DFT results

| formula | space group | system | functional | remark | result | experiment |
|---|---|---|---|---|---|---|
| tetragonal MgVPCl | P4/mmm | biaxially strained by -2.25% in the (001) plane | GGA-PBE | - | cell volume per atom 17 Å^3/atom | - |
| SbRuO₃ | #99 | - | rSCAN | - | density of states within about 0.2 eV of the Fermi energy 0.408 states/eV per atom | - |
| KInS2 | R-3m | - | GGA-PBEsol | without LO-TO splitting | top zone-centre optical mode 281 cm-1 | - |
| Ti2SnSiO8 | Pmmm | at 16 GPa | rigid-ion Morse (force field) | - | cell volume per atom 10 Å^3/atom | - |
| monoclinic WMoSi<sub>4</sub> | C2/m | -3% [001] uniaxial strain | GGA-PBEsol | - | maximum distance from Mo to its first-shell neighbors 2.629 Å; mean ε<sub>trans</sub> 0.624 % | - |
| beta-Ga<sub>2</sub>O<sub>3</sub> | C2/m | biaxially strained by +2% in the (001) plane | GGA-PBE | - | cell volume per atom 11 Å^3/atom | unstrained Ga2O3 (C2/m): volume = 10.44 Å³/atom (273 K, diffraction) |
| trigonal CdGe<sub>2</sub>Br<sub>6</sub> | P-3m1 | - | MACE-MPA-0 (machine-learned potential) | doubtful: it includes the strain energy of another functional's geometry | E<sub>f</sub> -0.8 eV atom⁻¹ | - |
| InGaSe<sub>2</sub> | - | two-dimensional (2D) nanosheet, uniaxial strain ε<sub>xx</sub> = +0.8%, x ∥ shortest lattice vector | GGA-PBE | doubtful | ionization potential (IP) 5.8 eV | - |